HSE06+D3 gives InBiSe3 (space group R3m) a calculated smallest valence-to-conduction band separation at the same k-point of 1.12 eV, a calculated band gap including spin-orbit coupling of 0.50 eV, a density of 7.28 g cm⁻³ and a signed distance to the hull of all other phases (positive above) of -4 meV per atom. Experiment gives InBiSe3 (alloy, R-3m) a band gap of 0.85 eV (film, optical).
hybrid DFT (HSE06) predicts that ordered In0.75Ga1.25O3 (space group Ia-3d) has a calculated energy band gap of 3.39 eV.
the RPA on the rivals' mixture (on r²SCAN's orbitals) gives Ba2TeBr2 (space group P-3m1) an E_RPA(compound) − E_RPA(competing phases) of 26 meV per atom.
hybrid DFT (HSE06) gives GeMoO4 (space group C2/m) a formation enthalpy of -1.79 eV atom⁻¹.